Relaxed structures from a DFT study of vanadium (V, which isn't a vacancy) on Hf's site in HfO2 (P42/nmc)

They can include metastable forms and reference structures, such as a clean host or a free molecule. Learned potentials proposed many of the starting structures, and made any amorphous part.

A periodic cell (Hf19O40V, charge +1), relaxed in r2SCAN:
60
Lattice="3.5764 7.1528 -5.2019 3.5764 7.1528 5.2019 7.1528 -3.5764 -5.2019" pbc="T T T"
O 9.895 2.805 -8.068
O 8.02 4.42 -7.555
Hf 6.279 4.439 -6.56
Hf 9.852 4.463 -6.434
O 6.246 6.19 -5.553
O 9.824 2.605 -5.458
O 6.28 2.759 -5.458
O 13.363 9.862 -5.455
O 9.782 6.32 -5.444
O 7.935 0.901 -4.958
O 4.273 4.388 -4.975
O 8.165 4.459 -4.957
O 11.75 7.984 -4.942
O 7.929 8.072 -4.825
Hf 4.468 6.155 -3.961
Hf 8.053 9.938 -3.963
Hf 8.074 -0.867 -3.938
Hf 4.502 2.657 -3.872
Hf 8.05 2.68 -3.903
Hf 8.023 6.227 -3.937
Hf 11.624 9.832 -3.905
Hf 11.52 6.262 -3.841
O 2.657 2.562 -2.98
O 6.243 5.967 -2.999
O 6.278 10.124 -3.002
O 9.777 9.708 -2.865
O 6.344 -1.095 -2.831
O 9.83 2.564 -2.849
O 6.269 2.796 -2.849
O 9.753 6.457 -2.829
O 7.971 0.913 -2.35
O 4.407 4.415 -2.361
O 8.125 4.448 -2.351
O 11.654 8.094 -2.353
O 8.113 11.676 -2.361
O 4.539 0.873 -2.251
O 7.787 8.036 -2.173
O 4.736 8.053 -2.179
Hf 2.664 4.5 -1.358
Hf 6.267 4.483 -1.374
Hf 6.254 11.607 -1.375
Hf 2.684 0.892 -1.303
V 6.259 8.046 -1.302
Hf 6.29 0.909 -1.247
Hf 9.805 4.451 -1.248
Hf 9.821 8.054 -1.23
O 2.704 2.748 -0.354
O 6.253 6.519 -0.426
O 6.276 9.572 -0.429
O 6.313 2.651 -0.253
O 9.893 6.193 -0.243
O 4.675 4.551 0.227
O 7.924 4.528 0.259
O 1.014 0.866 0.373
O 8.341 8.027 0.398
O 4.186 8.065 0.393
Hf 4.443 6.283 1.332
Hf 8.151 6.252 1.36
O 6.287 6.377 2.223
O 4.404 8.065 2.949

A periodic cell (Hf19O40V, charge -1, atomic moments summing to 1.9 μB), relaxed in r2SCAN with forces of up to 0.12 eV/Å left:
60
Lattice="3.5764 7.1528 -5.2019 3.5764 7.1528 5.2019 7.1528 -3.5764 -5.2019" pbc="T T T"
O 9.847 2.719 -8.101
O 8.056 4.455 -7.512
Hf 6.304 4.468 -6.499
Hf 9.912 4.478 -6.513
O 6.283 2.699 -5.511
O 9.817 2.663 -5.511
O 6.261 6.251 -5.497
O 9.822 6.292 -5.524
O 13.394 9.828 -5.496
O 8.037 0.884 -4.899
O 4.418 4.458 -4.895
O 8.06 4.478 -4.898
O 11.664 8.031 -4.905
O 8.018 8.061 -4.912
Hf 8.063 -0.91 -3.908
Hf 4.458 2.67 -3.907
Hf 8.048 2.68 -3.898
Hf 4.485 6.25 -3.886
Hf 11.614 6.243 -3.915
Hf 8.033 6.269 -3.905
Hf 8.035 9.84 -3.885
Hf 11.624 9.832 -3.906
O 6.279 -0.949 -2.912
O 2.669 2.648 -2.896
O 6.247 2.699 -2.907
O 9.851 2.669 -2.908
O 6.262 6.094 -2.913
O 9.819 6.315 -2.912
O 9.826 9.797 -2.898
O 6.258 10 -2.916
O 4.481 0.889 -2.312
O 8.029 0.932 -2.293
O 8.071 4.438 -2.294
O 4.432 4.451 -2.283
O 4.56 8.038 -2.319
O 7.959 8.054 -2.317
O 11.618 8.063 -2.31
O 8.09 11.643 -2.283
Hf 2.684 0.891 -1.307
Hf 6.261 0.932 -1.305
Hf 9.838 4.427 -1.305
Hf 2.642 4.469 -1.298
Hf 6.25 4.532 -1.299
V 6.258 8.043 -1.285
Hf 9.762 8.037 -1.311
Hf 6.273 11.555 -1.298
O 2.684 2.685 -0.296
O 6.284 2.683 -0.293
O 9.857 6.221 -0.322
O 6.264 6.333 -0.287
O 6.264 9.755 -0.288
O 0.925 0.876 0.288
O 4.526 4.479 0.307
O 8.013 4.48 0.296
O 4.331 8.046 0.301
O 8.195 8.043 0.304
Hf 4.488 6.266 1.295
Hf 8.059 6.267 1.287
O 6.276 6.293 2.306
O 4.465 8.053 2.889

A periodic cell (Hf19O40V, charge -3, atomic moments summing to 2 μB), relaxed in r2SCAN with forces of up to 0.20 eV/Å left:
60
Lattice="3.5764 7.1528 -5.2019 3.5764 7.1528 5.2019 7.1528 -3.5764 -5.2019" pbc="T T T"
O 9.801 2.634 -8.095
O 8.052 4.53 -7.472
Hf 9.919 4.471 -6.61
Hf 6.271 4.474 -6.372
O 6.579 2.622 -5.572
O 9.96 6.248 -5.614
O 9.908 2.736 -5.538
O 6.436 6.365 -5.461
O 13.51 9.723 -5.489
O 11.547 8.064 -4.873
O 8.3 0.871 -4.791
O 4.767 4.422 -4.798
O 8.058 4.52 -4.812
O 8.316 8.123 -4.837
Hf 7.972 -1.032 -4.013
Hf 11.56 6.245 -3.957
Hf 7.987 2.668 -3.877
Hf 4.414 6.236 -3.883
Hf 7.94 6.331 -3.884
Hf 11.566 9.858 -3.885
Hf 4.27 2.634 -3.817
Hf 7.884 9.847 -3.755
O 6.245 -0.733 -2.982
O 9.772 6.361 -2.988
O 9.882 2.641 -2.917
O 6.149 2.714 -2.933
O 6.191 6.034 -2.907
O 9.791 9.823 -2.92
O 6.072 10.069 -2.893
O 2.525 2.75 -2.733
O 4.393 8.038 -2.581
O 4.39 0.905 -2.282
O 4.333 4.387 -2.262
O 7.872 8.085 -2.313
O 11.579 8.13 -2.276
O 7.964 1.177 -2.23
O 8.048 4.414 -2.234
O 8.039 11.409 -2.16
Hf 2.519 0.881 -1.427
Hf 6.152 4.473 -1.415
Hf 9.709 8.058 -1.418
Hf 6.177 11.585 -1.383
Hf 9.805 4.396 -1.253
Hf 6.221 0.96 -1.245
Hf 2.559 4.426 -1.193
V 6.433 8.033 -0.702
O 10.162 6.272 -0.486
O 6.477 2.816 -0.322
O 2.716 2.536 -0.225
O 6.354 6.033 -0.143
O 6.303 10.008 -0.114
O 0.903 0.768 0.108
O 4.48 8.056 0.134
O 8.346 8.04 0.262
O 4.386 4.437 0.357
O 8.442 4.534 0.427
Hf 4.46 6.314 1.211
Hf 7.88 6.314 1.403
O 6.11 6.106 2.478
O 4.37 8.062 2.715

A periodic cell (Hf19O40V, charge -3, atomic moments summing to 3.4 μB), relaxed in r2SCAN with forces of up to 0.18 eV/Å left:
60
Lattice="3.5764 7.1528 -5.2019 3.5764 7.1528 5.2019 7.1528 -3.5764 -5.2019" pbc="T T T"
O 9.761 2.559 -8.08
O 8.091 4.591 -7.467
Hf 9.904 4.462 -6.53
Hf 6.311 4.477 -6.407
O 6.533 2.63 -5.592
O 9.851 6.269 -5.581
O 9.745 2.704 -5.53
O 6.437 6.343 -5.485
O 13.5 9.714 -5.481
O 4.739 4.441 -4.864
O 11.49 8.041 -4.88
O 8.218 8.142 -4.93
O 8.227 0.846 -4.81
O 8.014 4.517 -4.814
Hf 8.012 -1.043 -3.99
Hf 8.028 2.667 -3.902
Hf 4.395 6.234 -3.854
Hf 11.561 6.233 -3.919
Hf 7.965 6.36 -3.909
Hf 11.57 9.818 -3.915
Hf 4.326 2.684 -3.845
Hf 7.937 9.839 -3.802
O 6.295 -0.657 -2.951
O 6.176 2.729 -2.954
O 9.77 6.224 -2.95
O 9.886 2.716 -2.92
O 6.208 6.046 -2.93
O 9.814 9.939 -2.921
O 6.14 10.07 -2.906
O 2.567 2.736 -2.779
O 4.316 8.026 -2.57
O 7.991 8.093 -2.417
O 4.404 0.953 -2.327
O 4.339 4.411 -2.301
O 11.53 8.04 -2.299
O 8.066 11.615 -2.262
O 8.013 1.198 -2.221
O 8.044 4.375 -2.205
Hf 2.606 0.885 -1.364
Hf 6.163 4.472 -1.438
Hf 9.706 8.027 -1.372
Hf 6.225 11.588 -1.386
Hf 6.232 0.953 -1.295
Hf 9.83 4.387 -1.287
Hf 2.544 4.442 -1.223
O 10.068 6.243 -0.416
V 6.351 8.001 -0.419
O 6.408 2.807 -0.319
O 2.669 2.576 -0.239
O 6.383 5.976 -0.113
O 6.283 10.021 -0.127
O 0.92 0.765 0.145
O 4.316 8.011 0.202
O 4.331 4.451 0.301
O 8.347 8.045 0.291
O 8.463 4.473 0.438
Hf 4.508 6.229 1.292
Hf 8.013 6.244 1.371
O 6.229 6.206 2.425
O 4.455 8.054 2.787

A periodic cell (Hf19O40V, charge -2, atomic moments summing to 2.7 μB), relaxed in r2SCAN with forces of up to 0.14 eV/Å left:
60
Lattice="3.5764 7.1528 -5.2019 3.5764 7.1528 5.2019 7.1528 -3.5764 -5.2019" pbc="T T T"
O 9.856 2.684 -8.088
O 8.076 4.475 -7.475
Hf 9.989 4.486 -6.592
Hf 6.331 4.449 -6.409
O 6.326 2.609 -5.521
O 9.776 2.751 -5.522
O 9.835 6.229 -5.541
O 6.28 6.325 -5.509
O 13.461 9.743 -5.485
O 8.118 8.058 -4.955
O 4.63 4.457 -4.91
O 8.179 0.876 -4.837
O 7.922 4.484 -4.839
O 11.419 8.083 -4.836
Hf 8.098 -0.942 -3.91
Hf 4.414 2.688 -3.909
Hf 8.048 2.679 -3.88
Hf 4.481 6.262 -3.92
Hf 7.998 6.299 -3.907
Hf 11.599 6.263 -3.937
Hf 8.037 9.824 -3.921
Hf 11.623 9.831 -3.845
O 6.237 5.981 -2.973
O 6.281 10.112 -2.974
O 6.301 -0.903 -2.923
O 2.634 2.597 -2.895
O 6.226 2.693 -2.92
O 9.87 2.673 -2.92
O 9.797 6.269 -2.924
O 9.815 9.834 -2.884
O 4.574 8.046 -2.403
O 7.947 8.046 -2.401
O 4.502 0.912 -2.337
O 4.363 4.382 -2.311
O 11.598 8.045 -2.272
O 8.158 11.713 -2.311
O 8.029 1.001 -2.238
O 8.07 4.37 -2.241
Hf 2.684 0.892 -1.399
Hf 6.195 4.484 -1.409
Hf 9.685 8.028 -1.39
Hf 6.325 11.605 -1.409
Hf 6.262 0.944 -1.253
Hf 9.836 4.415 -1.255
Hf 2.614 4.486 -1.207
V 6.261 8.045 -1
O 2.669 2.611 -0.306
O 6.217 2.771 -0.282
O 9.845 6.284 -0.338
O 6.298 6.075 -0.208
O 6.228 10.014 -0.208
O 0.83 0.876 0.245
O 4.317 4.479 0.292
O 4.461 8.038 0.267
O 8.061 8.051 0.267
O 8.259 4.429 0.366
Hf 4.528 6.247 1.292
Hf 8.073 6.248 1.264
O 6.308 6.344 2.305
O 4.444 8.03 2.864

A periodic cell (Hf19O40V, atomic moments summing to 1 μB), relaxed in r2SCAN with forces of up to 0.12 eV/Å left:
60
Lattice="3.5764 7.1528 -5.2019 3.5764 7.1528 5.2019 7.1528 -3.5764 -5.2019" pbc="T T T"
O 9.87 2.776 -8.083
O 8.04 4.44 -7.533
Hf 6.297 4.452 -6.533
Hf 9.895 4.466 -6.469
O 9.826 2.626 -5.48
O 6.275 2.734 -5.48
O 6.255 6.219 -5.537
O 9.812 6.306 -5.475
O 13.374 9.849 -5.473
O 7.969 0.894 -4.932
O 4.333 4.43 -4.941
O 8.129 4.466 -4.932
O 11.722 8.008 -4.922
O 7.974 8.065 -4.862
Hf 8.067 -0.882 -3.926
Hf 4.48 2.672 -3.891
Hf 8.049 2.679 -3.896
Hf 4.474 6.201 -3.922
Hf 8.029 6.24 -3.926
Hf 11.555 6.258 -3.873
Hf 11.625 9.831 -3.905
Hf 8.047 9.889 -3.922
O 2.66 2.597 -2.952
O 6.256 5.997 -2.986
O 6.265 10.098 -2.989
O 6.316 -1.036 -2.863
O 9.843 2.595 -2.876
O 6.254 2.768 -2.877
O 9.78 6.402 -2.863
O 9.804 9.74 -2.88
O 4.518 0.88 -2.274
O 7.99 0.927 -2.321
O 4.41 4.434 -2.327
O 8.108 4.439 -2.323
O 11.634 8.078 -2.331
O 8.112 11.659 -2.327
O 4.659 8.035 -2.209
O 7.861 8.06 -2.207
Hf 2.684 0.892 -1.311
Hf 6.276 0.919 -1.266
Hf 9.82 4.441 -1.266
Hf 2.649 4.484 -1.331
Hf 6.257 4.506 -1.346
V 6.26 8.045 -1.267
Hf 9.778 8.049 -1.267
Hf 6.265 11.584 -1.348
O 6.249 6.421 -0.4
O 6.279 9.668 -0.402
O 2.692 2.717 -0.337
O 6.302 2.663 -0.271
O 9.865 6.207 -0.274
O 0.971 0.872 0.339
O 4.613 4.507 0.26
O 7.954 4.504 0.28
O 8.269 8.036 0.368
O 4.256 8.054 0.366
Hf 4.465 6.264 1.311
Hf 8.117 6.254 1.328
O 6.284 6.344 2.251
O 4.426 8.061 2.927

A periodic cell (Hf19O40V, charge -4, atomic moments summing to 2.7 μB), relaxed in r2SCAN with forces of up to 0.19 eV/Å left:
60
Lattice="3.5764 7.1528 -5.2019 3.5764 7.1528 5.2019 7.1528 -3.5764 -5.2019" pbc="T T T"
O 9.832 2.669 -8.084
O 8.027 4.544 -7.462
Hf 9.945 4.486 -6.7
Hf 6.286 4.474 -6.31
O 6.587 2.606 -5.569
O 9.809 6.245 -5.633
O 9.82 2.776 -5.511
O 6.459 6.415 -5.469
O 13.477 9.68 -5.445
O 11.516 8.024 -4.873
O 8.304 0.857 -4.761
O 7.956 4.528 -4.768
O 8.349 8.204 -4.837
O 4.793 4.417 -4.746
Hf 7.982 -1.071 -4.069
Hf 11.637 6.165 -4.002
Hf 8.011 2.669 -3.879
Hf 4.456 6.238 -3.871
Hf 7.989 6.402 -3.922
Hf 11.58 9.817 -3.874
Hf 4.278 2.608 -3.794
Hf 7.859 9.858 -3.698
O 6.263 -0.77 -2.995
O 9.818 6.449 -3.043
O 9.932 2.596 -2.882
O 6.148 2.731 -2.916
O 6.238 6.026 -2.913
O 9.793 9.814 -2.94
O 6.03 10.085 -2.887
O 2.522 2.814 -2.683
O 4.397 8.038 -2.685
O 4.403 0.893 -2.264
O 7.881 8.082 -2.322
O 7.952 1.219 -2.216
O 4.345 4.415 -2.222
O 8.093 4.376 -2.229
O 11.607 8.243 -2.238
O 8.037 11.305 -2.07
Hf 2.493 0.88 -1.529
Hf 6.195 4.473 -1.449
Hf 9.72 8.05 -1.44
Hf 6.155 11.575 -1.393
Hf 6.225 0.982 -1.22
Hf 9.811 4.338 -1.223
Hf 2.563 4.44 -1.145
O 10.21 6.248 -0.55
V 6.462 8.016 -0.381
O 6.54 2.849 -0.324
O 2.682 2.507 -0.222
O 6.349 5.996 -0.109
O 6.307 10.019 -0.085
O 0.896 0.717 0.029
O 4.382 8.079 -0.032
O 8.434 8.003 0.31
O 4.327 4.45 0.402
O 8.48 4.542 0.457
Hf 4.504 6.385 1.156
Hf 7.867 6.295 1.453
O 6.059 6.06 2.529
O 4.307 8.09 2.644

A periodic cell (Hf19O40V, charge -4, atomic moments summing to 4.1 μB), relaxed in r2SCAN with forces of up to 0.15 eV/Å left:
60
Lattice="3.5764 7.1528 -5.2019 3.5764 7.1528 5.2019 7.1528 -3.5764 -5.2019" pbc="T T T"
O 9.857 2.476 -8.133
O 8.144 4.475 -7.545
Hf 9.913 4.382 -6.53
Hf 6.363 4.566 -6.403
O 10.248 6.229 -5.782
O 9.482 2.647 -5.608
O 13.664 9.838 -5.592
O 6.504 2.752 -5.515
O 6.188 6.397 -5.368
O 8.35 7.852 -4.984
O 8.032 0.758 -4.896
O 8.03 4.649 -4.911
O 11.659 8.088 -4.879
O 4.632 4.47 -4.75
Hf 11.554 6.106 -4.082
Hf 4.437 6.478 -4.033
Hf 8.012 9.617 -3.965
Hf 8.046 2.699 -3.948
Hf 8.274 -0.946 -3.766
Hf 11.533 9.774 -3.788
Hf 4.294 2.75 -3.717
Hf 7.802 6.321 -3.699
O 6.3 -0.6 -3.053
O 9.802 6.022 -3.107
O 9.859 2.837 -3.037
O 6.247 2.666 -2.914
O 2.439 2.774 -2.753
O 6.021 5.955 -2.799
O 9.727 10.014 -2.836
O 6.412 10.178 -2.805
O 4.305 8.066 -2.599
O 8.071 8.022 -2.417
O 8.131 1.082 -2.279
O 7.959 4.421 -2.288
O 11.43 8.132 -2.282
O 4.413 1.159 -2.22
O 4.334 4.13 -2.09
O 8.136 11.985 -2.092
Hf 6.28 0.922 -1.379
Hf 9.82 4.447 -1.435
Hf 2.627 0.92 -1.343
Hf 2.494 4.412 -1.263
Hf 6.14 4.408 -1.326
Hf 9.691 8.151 -1.239
Hf 6.307 11.608 -1.244
O 9.495 6.268 -0.552
V 6.327 7.967 -0.334
O 2.777 2.61 -0.187
O 6.27 2.686 -0.224
O 6.378 5.959 -0.059
O 6.306 9.958 -0.109
O 0.757 1.111 0.059
O 4.279 7.791 0.164
O 8.345 4.298 0.337
O 4.351 4.464 0.434
O 8.275 8.159 0.383
Hf 8.175 6.143 1.174
Hf 4.668 6.164 1.459
O 6.488 6.284 2.483
O 4.527 7.967 2.76

A periodic cell (Hf19O40V, atomic moments summing to 1 μB), relaxed in r2SCAN with forces of up to 0.18 eV/Å left:
60
Lattice="3.5764 7.1528 -5.2019 3.5764 7.1528 5.2019 7.1528 -3.5764 -5.2019" pbc="T T T"
O 9.88 2.785 -8.1
O 8.032 4.442 -7.536
Hf 6.263 4.417 -6.572
Hf 9.843 4.467 -6.438
O 9.811 2.594 -5.496
O 6.317 2.717 -5.502
O 6.252 6.154 -5.506
O 9.77 6.328 -5.481
O 13.41 9.817 -5.482
O 7.967 0.856 -4.935
O 4.337 4.369 -4.947
O 8.155 4.454 -4.92
O 11.74 7.986 -4.93
O 7.919 8.051 -4.834
Hf 8.041 -0.921 -3.901
Hf 4.484 2.608 -3.882
Hf 8.043 2.647 -3.933
Hf 4.472 6.144 -3.946
Hf 8.043 6.228 -3.909
Hf 11.583 6.232 -3.878
Hf 11.63 9.804 -3.9
Hf 8.045 9.888 -3.94
O 6.275 -0.995 -2.861
O 2.668 2.668 -2.931
O 6.271 2.726 -2.889
O 9.814 2.671 -2.88
O 6.24 6.199 -2.906
O 9.809 6.392 -2.864
O 9.804 9.791 -2.907
O 6.275 9.973 -2.939
O 4.478 0.912 -2.256
O 8.023 0.885 -2.332
O 4.458 4.475 -2.343
O 8.063 4.513 -2.331
O 11.641 8.117 -2.338
O 8.055 11.651 -2.335
O 4.591 8.132 -2.176
O 7.936 8.053 -2.191
V 6.262 8.004 -1.463
Hf 2.672 4.457 -1.363
Hf 6.277 0.912 -1.319
Hf 9.805 4.393 -1.311
Hf 6.26 4.542 -1.303
Hf 6.253 11.479 -1.298
Hf 2.678 0.858 -1.237
Hf 9.83 7.995 -1.233
O 6.293 6.459 -0.367
O 6.273 9.575 -0.376
O 6.286 2.649 -0.294
O 2.716 2.724 -0.32
O 9.913 6.143 -0.282
O 4.627 4.521 0.262
O 7.95 4.476 0.268
O 1.041 0.842 0.378
O 4.152 8.043 0.415
O 8.386 7.997 0.415
Hf 8.07 6.224 1.322
Hf 4.44 6.271 1.326
O 6.264 6.31 2.285
O 4.453 8.067 2.956

A periodic cell (Hf19O40V, charge -1, atomic moments summing to 1.9 μB), relaxed in r2SCAN with forces of up to 0.21 eV/Å left:
60
Lattice="3.5764 7.1528 -5.2019 3.5764 7.1528 5.2019 7.1528 -3.5764 -5.2019" pbc="T T T"
O 9.831 2.718 -8.131
O 8.066 4.51 -7.532
Hf 6.293 4.47 -6.553
Hf 9.874 4.49 -6.491
O 6.29 2.715 -5.541
O 9.768 2.653 -5.543
O 6.23 6.229 -5.496
O 9.781 6.328 -5.534
O 13.378 9.831 -5.528
O 7.996 0.88 -4.918
O 4.379 4.444 -4.899
O 8.067 4.492 -4.92
O 11.659 8.029 -4.929
O 7.958 8.067 -4.916
Hf 8.054 -0.92 -3.919
Hf 4.462 2.648 -3.922
Hf 8.052 2.684 -3.932
Hf 4.48 6.239 -3.892
Hf 11.627 6.239 -3.922
Hf 8.05 6.275 -3.912
Hf 8.038 9.848 -3.897
Hf 11.628 9.832 -3.937
O 6.275 -0.869 -2.921
O 2.682 2.717 -2.898
O 6.248 2.678 -2.936
O 9.845 2.76 -2.944
O 6.266 6.232 -2.889
O 9.828 6.296 -2.916
O 6.253 9.914 -2.889
O 9.837 9.886 -2.934
O 4.453 0.909 -2.32
O 8.064 0.953 -2.318
O 4.464 4.513 -2.299
O 8.035 4.484 -2.316
O 4.503 8.062 -2.325
O 8.026 8.088 -2.336
O 11.605 8.089 -2.334
O 8.045 11.652 -2.297
Hf 6.272 0.939 -1.359
Hf 9.834 4.423 -1.356
V 6.27 8.045 -1.449
Hf 2.686 0.887 -1.27
Hf 2.652 4.469 -1.343
Hf 6.255 4.575 -1.277
Hf 9.801 8.023 -1.284
Hf 6.264 11.513 -1.266
O 2.663 2.708 -0.294
O 6.25 2.689 -0.324
O 9.86 6.2 -0.328
O 6.24 6.386 -0.293
O 6.233 9.704 -0.291
O 0.928 0.871 0.284
O 4.51 4.496 0.294
O 7.978 4.491 0.276
O 8.236 8.039 0.304
O 4.234 8.054 0.325
Hf 4.487 6.286 1.282
Hf 8.05 6.269 1.284
O 6.262 6.279 2.307
O 4.493 8.084 2.886

A periodic cell (Hf19O40V, charge -3, atomic moments summing to 2.1 μB), relaxed in r2SCAN with forces of up to 0.16 eV/Å left:
60
Lattice="3.5764 7.1528 -5.2019 3.5764 7.1528 5.2019 7.1528 -3.5764 -5.2019" pbc="T T T"
O 9.984 2.474 -8.119
O 8.253 4.386 -7.609
Hf 6.387 4.388 -6.664
Hf 9.874 4.578 -6.315
O 6.568 2.603 -5.785
O 9.63 2.658 -5.611
O 6.181 6.068 -5.458
O 13.559 9.834 -5.471
O 9.885 6.434 -5.419
O 8.102 0.738 -4.959
O 4.458 4.236 -4.964
O 11.703 8.16 -4.997
O 8.102 4.565 -4.942
O 7.91 7.924 -4.915
O 4.86 7.958 -4.613
Hf 8.033 2.663 -4.092
Hf 4.545 6.035 -4.016
Hf 11.596 6.37 -4.016
Hf 8.087 9.783 -4.042
Hf 4.309 2.544 -3.817
Hf 11.778 9.835 -3.839
Hf 8.04 -0.979 -3.741
Hf 8.056 6.269 -3.716
O 6.25 2.336 -3.179
O 9.893 10.237 -3.204
O 9.76 2.675 -2.951
O 6.163 -0.756 -2.861
O 6.382 9.901 -2.868
O 2.515 2.707 -2.827
O 9.902 6.064 -2.779
O 6.215 6.252 -2.791
O 7.857 4.263 -2.451
O 8.377 8.192 -2.502
O 4.542 4.296 -2.364
O 11.523 8.11 -2.417
O 8.102 0.761 -2.308
O 4.337 0.993 -2.306
O 8.067 11.765 -2.275
O 4.388 8.317 -2.119
V 6.357 8.059 -1.58
Hf 6.23 0.955 -1.49
Hf 9.658 4.336 -1.449
Hf 2.662 4.437 -1.326
Hf 6.307 11.47 -1.285
Hf 6.214 4.676 -1.193
Hf 9.852 7.761 -1.183
Hf 2.652 0.783 -1.119
O 6.01 2.694 -0.516
O 2.831 2.668 -0.305
O 6.177 9.715 -0.189
O 10.054 5.947 -0.144
O 6.159 6.396 -0.104
O 7.982 4.374 0.139
O 4.407 4.576 0.258
O 8.346 8.002 0.297
O 4.095 8.043 0.565
Hf 8.068 6.189 1.156
Hf 4.564 6.272 1.459
O 6.417 6.164 2.376
O 4.474 7.74 3.128

A periodic cell (Hf19O40V, charge -3, atomic moments summing to 3.4 μB), relaxed in r2SCAN with forces of up to 0.21 eV/Å left:
60
Lattice="3.5764 7.1528 -5.2019 3.5764 7.1528 5.2019 7.1528 -3.5764 -5.2019" pbc="T T T"
O 9.99 2.486 -8.116
O 8.249 4.395 -7.605
Hf 6.382 4.38 -6.66
Hf 9.867 4.571 -6.307
O 6.579 2.597 -5.793
O 9.635 2.654 -5.606
O 6.197 6.067 -5.456
O 13.561 9.821 -5.467
O 9.862 6.43 -5.413
O 8.104 0.731 -4.959
O 4.473 4.232 -4.969
O 11.678 8.169 -5
O 8.101 4.55 -4.935
O 7.912 7.932 -4.912
O 4.866 7.953 -4.6
Hf 8.03 2.648 -4.087
Hf 4.56 6.028 -4.007
Hf 11.595 6.373 -4.022
Hf 8.088 9.788 -4.044
Hf 4.314 2.531 -3.825
Hf 11.782 9.836 -3.831
Hf 8.035 -0.983 -3.736
Hf 8.066 6.273 -3.722
O 6.246 2.335 -3.184
O 9.891 10.224 -3.206
O 6.159 -0.742 -2.868
O 9.76 2.668 -2.942
O 6.383 9.898 -2.87
O 2.519 2.712 -2.835
O 9.913 6.059 -2.779
O 6.23 6.261 -2.786
O 8.367 8.158 -2.495
O 4.543 4.309 -2.375
O 7.86 4.255 -2.448
O 11.533 8.106 -2.421
O 8.098 0.775 -2.311
O 4.329 0.985 -2.307
O 8.067 11.76 -2.277
O 4.377 8.342 -2.103
V 6.328 8.098 -1.591
Hf 6.225 0.953 -1.489
Hf 9.656 4.34 -1.445
Hf 2.668 4.437 -1.326
Hf 6.302 11.478 -1.294
Hf 6.219 4.679 -1.194
Hf 9.856 7.76 -1.18
Hf 2.654 0.787 -1.114
O 5.988 2.697 -0.529
O 2.832 2.671 -0.31
O 6.167 9.729 -0.193
O 10.07 5.944 -0.139
O 6.181 6.404 -0.12
O 7.981 4.362 0.145
O 4.415 4.584 0.255
O 8.354 8.001 0.294
O 4.095 8.045 0.573
Hf 8.062 6.193 1.148
Hf 4.555 6.28 1.454
O 6.405 6.154 2.368
O 4.476 7.732 3.141

A periodic cell (Hf19O40V, charge -1, atomic moments summing to 1.9 μB), relaxed in r2SCAN with forces of up to 0.30 eV/Å left:
60
Lattice="3.5764 7.1528 -5.2019 3.5764 7.1528 5.2019 7.1528 -3.5764 -5.2019" pbc="T T T"
O 9.881 2.666 -8.112
O 8.103 4.416 -7.538
Hf 6.326 4.438 -6.557
Hf 9.903 4.452 -6.464
O 6.385 2.675 -5.565
O 9.772 2.601 -5.536
O 6.247 6.178 -5.479
O 9.83 6.298 -5.523
O 13.434 9.809 -5.503
O 8.027 0.805 -4.927
O 4.406 4.382 -4.894
O 8.114 4.463 -4.92
O 7.989 8.005 -4.914
O 11.678 8.028 -4.933
Hf 8.047 2.632 -3.971
Hf 11.634 6.232 -3.967
Hf 8.082 9.811 -3.95
Hf 4.443 2.607 -3.869
Hf 4.498 6.195 -3.932
Hf 8.062 6.236 -3.884
Hf 11.666 9.815 -3.908
Hf 8.091 -0.951 -3.843
O 6.281 2.567 -2.963
O 6.266 -0.914 -2.913
O 2.647 2.61 -2.88
O 9.815 2.65 -2.918
O 6.252 6.191 -2.873
O 9.868 6.205 -2.904
O 9.855 9.833 -2.94
O 6.327 9.854 -2.879
O 8.086 0.811 -2.314
O 4.458 0.876 -2.315
O 4.478 4.391 -2.299
O 8.027 4.454 -2.32
O 8.07 7.985 -2.339
O 11.628 8.039 -2.343
O 4.52 8.085 -2.293
O 8.077 11.64 -2.29
V 6.306 8.036 -1.459
Hf 6.279 0.908 -1.369
Hf 9.823 4.385 -1.359
Hf 2.692 0.85 -1.254
Hf 2.664 4.424 -1.329
Hf 9.825 7.974 -1.277
Hf 6.294 11.506 -1.274
Hf 6.247 4.563 -1.245
O 2.747 2.676 -0.286
O 6.22 2.655 -0.339
O 9.835 6.143 -0.324
O 6.271 6.374 -0.281
O 6.238 9.691 -0.278
O 1.008 0.857 0.326
O 7.968 4.446 0.273
O 4.555 4.491 0.304
O 8.281 8.034 0.306
O 4.213 8.008 0.37
Hf 4.497 6.261 1.345
Hf 8.075 6.253 1.257
O 6.312 6.215 2.314
O 4.493 7.918 2.931
